{"compound": "NaScZn4N4(100) surface", "space_group": "P2/m", "system": "film thickness 5.8 Å", "method": "PBE0", "EA [eV]": 1.9}
{"compound": "Cu2O", "space_group": "Pn-3m", "system": "(111) surface, 9.9 Å film", "method": "DFT (PBE)", "EA [eV]": 4.3, "measured": "Cu2O (cuprite, Pn-3m): electron affinity = 3.2 eV"}
{"compound": "WMoS4", "space_group": "Pmma", "system": "2D form, layer count 1", "method": "HSE06@PBE", "EA [eV]": 3.6}
{"compound": "Sn2Pt2S4TeSe3", "system": "2D form", "method": "LAK", "remark": "doubtful", "EA [eV]": 4.7}
{"compound": "Cd2HgS2Se(11-20) surface", "space_group": "P3m1", "system": "film thickness 8.5 Å", "method": "DFT (PBE)", "EA [eV]": 4.6}
{"compound": "HfTiO4(010) surface", "space_group": "P2_12_12", "system": "film thickness 5.1 Å", "method": "DFT (PBEsol)", "EA [eV]": 3.8}
{"compound": "Ga5AsSb4(010) surface", "space_group": "Cm", "system": "film thickness 4.3 Å", "method": "DFT-LDA", "EA [eV]": 3.9}
{"compound": "Ga2TeSe", "space_group": "P-3m1", "system": "2D form, 2 layers thick", "method": "PBE0@PBE", "EA [eV]": 3.7}
{"compound": "HfSe2", "system": "Ti incorporated on the Hf sublattice in a sheet, 1/12 substitution", "method": "DFT (PBE)", "EA [eV]": 5.1}
{"compound": "BaCO3", "space_group": "R3m", "system": "(11-20) surface, 10.8 Å film", "method": "HSE06@PBE", "EA [eV]": 1.0}
{"compound": "alpha-CdSO4(100) surface", "space_group": "Pmn2_1", "system": "film thickness 16.4 Å", "method": "HSE06@PBE", "EA [eV]": 4.4}
{"compound": "YScInN3", "space_group": "Imm2", "system": "(010) surface, 9.5 Å film", "method": "DFT (PBE)", "EA [eV]": 2.6}
{"compound": "CaBiS2F", "space_group": "P4/nmm", "system": "2D form, layer count 1", "method": "HSE03", "EA [eV]": 4.1}
{"compound": "beta-InGaO3(100) surface", "system": "film thickness 12.7 Å", "method": "DFT (PBEsol)", "EA [eV]": 4.9}
{"compound": "MgCd3S4(010) surface", "space_group": "P2_1/m", "system": "film thickness 9.5 Å", "method": "DFT (r2SCAN)", "EA [eV]": 4.7}
{"compound": "Ga8Se5S3", "space_group": "Cm", "system": "2D form, 2 layers thick", "method": "PBE+D3(BJ)", "remark": "doubtful", "EA [eV]": 4.0}